Computed values

Calculations on Cu2PF (space group P-4m2) with DFT (PBEsol) yield a density of electronic states g(E) within roughly 0.2 eV on either side of the Fermi level of 0.284 states/eV per atom and an avg. Fermi velocity vF of 5.855 10⁵ m/s.

Calculations on orthorhombic ordered Hf0.25Ti0.75O2 (space group Pmmm, #47) with DFT (PBEsol) yield a formation energy per atom of -3.2 eV atom⁻¹.

Calculations on rock-salt silver bromide (space group Fm-3m, #225) (-1% biaxial strain in the (111) plane) with r2SCAN meta-GGA yield a volume of 24 Å^3/atom. Measurements on unstrained AgBr (Fm-3m) find a volume of 24.04 Å³/atom (diffraction).

Calculations on trigonal YScAlN3 (space group P3m1, #156) with PET-OMat-S+D3(BJ) (machine-learned potential) yield a B0 of 199 GPa.

Calculations on SrCaPt3O8 (space group R3m) with DFT (PBE) yield a unit cell dimension a of 6.349 Å, a c-axis length of 15.79 Å, a calculated density of 7.600 g/cm3, an average nearest-neighbor distance of 2.096 Å, a d_min(Sr–first shell) of 2.393 Å and a largest Sr–ligand distance in the first coordination shell of 2.543 Å.

Calculations on orthorhombic Er2V2Cr2Ga5 (space group Ibam, #72) with DFT (PBE) yield a formation energy per atom of -0.2 eV atom⁻¹.

With PBE+D3(BJ), we obtain for hexagonal ordered AlSe0.5S0.5 (space group P-6m2, #187) a hole eff. mass (directional harmonic avg.) of 0.506 m₀.

With r2SCAN meta-GGA, we obtain for TaSiC2 (space group P63mc) (at 6 GPa) a calculated VBM–CBM gap of 0.0 eV.